Computed values

Q: What does mBJ give for lithium iodide (LiI) (Fm-3m)?
A: The calculated band gap is 5.38 eV.
Experimentally, it has an optical gap of 5.94 eV (lowest exciton peak).

Q: What does PBEsol on HSE06 bands with spin–orbit coupling give for scandium aluminum nitride (ScAlN2) (P-4m2) (remark: doubtful)?
A: The electron mobility at 300 K (mean over directions) is 276.3 cm²/(V s), the electron mobility at 300 K (in the basal plane) is 295.3 cm²/(V s) and the electron mobility at 300 K (along c) is 238.4 cm²/(V s).

Q: What does DFT (PBEsol) give for scandium copper silicide (ScCu2Si2) (I4/mmm)?
A: The density of states within about 0.2 eV of the Fermi level is 0.228 states/eV per atom, the shear modulus (Hill average) is 72.63 GPa, the Young's modulus (Hill average) is 184.5 GPa, the elastic constant C11 is 204.2 GPa, the elastic constant C12 is 80.24 GPa and the elastic constant C13 is 99.27 GPa.

Task: estimate the DFT-LDA result for Pd3Pb (Pm-3m).
Answer: bulk modulus 177 GPa

Q: What does r2SCAN meta-GGA give for ZrSi2 (Fddd)?
A: The volume is 16.6 Å³ per atom.
Measurements on ZrSi2 (Cmcm) find a volume of 16.71 Å³/atom (diffraction).

Q: What does DFT (PBEsol) give for Zn2SeTe (P-4m2) (-2.4% biaxial strain in the (001) plane)?
A: The volume is 24.5 Å³ per atom.

Q: What does AM05 give for magnesium copper germanide (MgCu2Ge) (Fm-3m)?
A: The formation energy is -0.01 eV per atom.

Task: estimate the DFT (PBEsol) result for WZ InP.
Answer: volume 25.4 Å³ per atom
As measured, InP (F-43m) has a volume of 25.27 Å³/atom (diffraction).

Q: What does PET-OMat-S (machine-learned potential) give for sodium lithium selenide (NaLiSe) (F-43m)?
A: The energy of mixing from Li2Se and Na2Se in the Fm-3m structure is 62.66 meV/atom.

Task: estimate the PET-OMAD-S (machine-learned potential) result for WCu intermetallic (P4/nmm) (remark: without LO-TO splitting).
Answer: highest zone-center phonon 224 cm⁻¹

Task: estimate the DFT (PBEsol) result for lead magnesium sulfide (Pb2MgS3) (P-3m1).
Answer: elastic constant C13 49.75 GPa, elastic constant C33 104.8 GPa, elastic constant C44 45.85 GPa, Poisson's ratio (Hill average) 0.285, longitudinal speed of sound in a polycrystal 4.105 km/s and transverse speed of sound in a polycrystal 2.250 km/s

Task: estimate the RPBE result for PtCu2Al intermetallic (P-3m1).
Answer: calculated band gap 0.00 eV

Task: estimate the DFT (PBE) result for magnesium zinc selenide (MgZnSe2) (P3m1) (-1% biaxial strain in the (0001) plane).
Answer: electron effective mass 0.14 electron masses

Task: estimate the DFT (PBEsol) result for fluorite-type Ga2Pt (-2% biaxial strain in the (110) plane) (remark: doubtful).
Answer: energy relative to the unstrained cell 6.560 meV/atom

Task: estimate the DFT-LDA result for B2 GaCo.
Answer: density of states within about 0.2 eV of the Fermi level 0.567 states/eV per atom and mean Fermi velocity 2.718 10⁵ m/s

Q: What does DFT (PBEsol) give for L12 MgAg3 (Pm-3m) (-2.4% biaxial strain in the (001) plane, other dimensions held)?
A: The mean distance to the nearest neighbour is 2.815 Å, the shortest distance from Ag to its first shell of neighbours is 2.815 Å and the longest distance from Ag to its first shell of neighbours is 2.850 Å.

Q: What does r2SCAN meta-GGA give for Ti (Fm-3m)?
A: The phonon-limited resistivity at 300 K is 39.7 μΩ cm.
As measured, Ti (hcp, P63/mmc) has a resistivity of 40 μΩ cm (298 K).

Q: What does DFT (PBEsol) give for TiCuAl2 intermetallic (R3m)?
A: The density of states within about 0.2 eV of the Fermi level is 0.589 states/eV per atom and the mean Fermi velocity is 3.127 10⁵ m/s.

Q: What does DFT (PBEsol) give for rock-salt SrSe (Fm-3m)?
A: The density is 4.665 g/cm³, the mean distance to the nearest neighbour is 3.095 Å, the lattice constant a is 6.190 Å and the mean distance from the Sr site to its 6 nearest neighbours is 3.095 Å.
In the lab, it shows a density of 4.54 g/cm³ and a = 6.23 Å (cF8).

Q: What does PET-OMat-S (machine-learned potential) give for Ta2B (P-3m1)?
A: The formation energy is -0.40 eV per atom.

Q: What does r2SCAN+SOC give for AuCd-type PtMo?
A: The density of states within about 0.2 eV of the Fermi level is 0.653 states/eV per atom, the mean Fermi velocity is 3.872 10⁵ m/s, the Drude plasma energy (mean over directions) is 5.037 eV and the resistivity times mean free path, ρλ (mean over directions) is 10.06 10⁻¹⁶ Ω m².

Task: estimate the DFT (PBE) result for WSiC2 (P3m1).
Answer: density of states within about 0.2 eV of the Fermi level 0.266 states/eV per atom, mean Fermi velocity 4.622 10⁵ m/s, Drude plasma energy (mean over directions) 3.729 eV, Drude plasma energy (in the basal plane) 3.696 eV, Drude plasma energy (along c) 3.795 eV and resistivity times mean free path, ρλ (mean over directions) 18.04 10⁻¹⁶ Ω m²

Task: estimate the DFT-LDA result for cadmium zinc selenide (CdZnSe2) (P-4m2).
Answer: hole mass (harmonic mean over directions) 0.152 m_e

Q: What does DFT (PBE) give for Li (Im-3m)?
A: The density of states within about 0.2 eV of the Fermi level is 0.479 states/eV per atom, the mean Fermi velocity is 8.398 10⁵ m/s, the Drude plasma energy (mean over directions) is 6.724 eV and the resistivity times mean free path, ρλ (mean over directions) is 9.419 10⁻¹⁶ Ω m².
When it is measured, the plasma energy is 6.4 eV (Drude fit to optical data).